Calculations on cubic PtAg₃ in Pm3̄m (at 8 GPa) with WC yield a mean density of states in a window of roughly ±0.2 eV centred on E_F of 0.299 states/eV per atom and an avg. Fermi velocity v_F of 8.159 10⁵ m/s. Calculations on tetragonal YZrN₂ in P4/mmm with r2SCAN+D3(BJ) yield a formation energy from the elements of -2.01 eV atom⁻¹. Calculations on hexagonal NaCuSe in P6̄m2 with HSE06 hybrid DFT yield a theoretical electronic band gap of 0.91 eV. Calculations on chalcopyrite copper indium telluride (uniaxial strain ε = -1% along [100]) with r2SCAN+SOC yield a cell volume per atom of 30.3 A^3/atom. Measurements on unstrained CuInTe2 (I-42d) find a volume of 29.33 Å³/atom (diffraction). Calculations on monoclinic Zn₂GeSiSb₂As₂ in C2 with MACE-MPA-0 (machine-learned potential) yield a formation energy from the elements of -0.06 eV atom⁻¹. Calculations on hexagonal Hf₂Al in P6̄2m with BLYP yield a mean density of states in a window of roughly ±0.2 eV centred on E_F of 0.714 states/eV per atom. Calculations on rhombohedral Ta₂Co₃Cu in R3̄m with CHGNet 0.3.0 (machine-learned potential) (remark: without LO-TO splitting) yield a highest-frequency Γ mode without LO–TO splitting of 278 1/cm. With r2SCAN meta-GGA, we obtain for CaCoSn in P4/nmm a D_calc of 5.204 g/cm^3, an average nearest-neighbor distance of 2.778 Å, an a-axis length of 4.539 Å, a unit-cell parameter c of 6.745 Å and a mean bond length between the Co site and its 4 nearest neighbours of 2.626 Å. With DFT-LDA, we obtain for trigonal Hg₄SiGe₃Te₄ in P3m1 (ε_biax = -0.75% in the (0001) plane) a mean density of states in a window of roughly ±0.4 eV centred on E_F of 0.227 states/eV per atom, an energy difference ΔE with respect to the unstrained lattice of 0.648 meV/atom and a mean in-plane normal stress in the tension-positive convention of -0.473 GPa. With HSE06 hybrid DFT, we obtain for rhombohedral InGa₃N₄ in R3m a theoretical electronic band gap of 1.72 eV. As measured, InGa3N4 (alloy, P63mc) has a band gap of 2.55 eV (film, 105 nm, 295 K, optical transmission). With HSE06 hybrid DFT, we obtain for rhombohedral Ga₇P₃As₂Sb₂ in R3m a cell volume per atom of 23.4 A^3/atom. Calculations on tetragonal GaAl₂BN₄ in I4̄ (at 3 GPa) with HSE06+BSE yield a refractive index n at 589 nm with electron-hole interaction of 2.264.